DFT results

When Pb2ScNbO6 [P4/mmm] is calculated with r2SCAN meta-GGA, the a-axis length is 4.062 angstrom, the unit-cell edge length c is 8.171 angstrom, the crystal density is 7.982 g/cc and the mean nearest-neighbor separation is 2.145 angstrom.

When Ru2PtCuAl [I4mm] is calculated with DFT (PBE), the density of states within about 0.2 eV of the Fermi energy is 1.082 states/eV per atom.

We ran r²SCAN+D3(BJ) on ZrSnS2Se2 [P3m1] and found that its crystal density is 4.911 g/cc, its mean nearest-neighbor separation is 2.615 angstrom, its a-axis length is 3.735 angstrom, its unit-cell edge length c is 12.09 angstrom and its average nearest-neighbor distance at the 6-coordinate Zr site is 2.628 angstrom.

When ordered Ge0.5Si0.5O2 [P2_1] (uniaxial strain ε = +1.6% along [001]) is calculated with RPBE+D3, the electron effective mass m* is 0.64 m_0.

When ordered CdSe0.5Te0.5 [R-3m] is calculated with DFT (PBE), the volume is 27 A^3/atom.

When Ti3MoSi4 [Pmmm] (under biaxial strain of -2.25% in the (010) plane, other dimensions fixed) is calculated with vdW-DF-cx, the density of states within about 0.2 eV of the Fermi energy is 0.581 states/eV per atom.

When Sr2Ag2CTe [P-6m2] is calculated with DFT (PBEsol), the volume is 24 A^3/atom.

We ran DFT (PBEsol) on 4H-SiC [P63mc] and found that its volume is 10 A^3/atom. In experiments on SiC (R3m), the volume is 10.33 Å³/atom (diffraction).

When YInSnMoS8 [I-4m2] (P = 4.5 GPa) is calculated with vdW-DF2, the volume is 26 A^3/atom.

When a 2D sheet of ScBiSb2Te6 is calculated with HSE06 hybrid DFT (remark: doubtful), the valence band maximum below the vacuum level is 5.1 eV.

When ordered W0.5Mo0.5Se2 [Pmma] (-2% isotropic strain within the (100) plane) is calculated with HSE06@PBE, the theoretical energy band gap is 1.3 eV. Measurements on W0.5Mo0.5Se2 (monolayer, P63/mmc) find an optical gap of 1.57 eV (monolayer, 300 K, photoluminescence).

We ran PET-OMAD-S (machine-learned potential) on Na2La2Si3O10 [I4/mmm] (-1.6% biaxial strain in the (001) plane) and found that its strain energy is 2.195 meV/atom and its half-trace of the in-plane stress tensor (compression negative) is -2.308 GPa.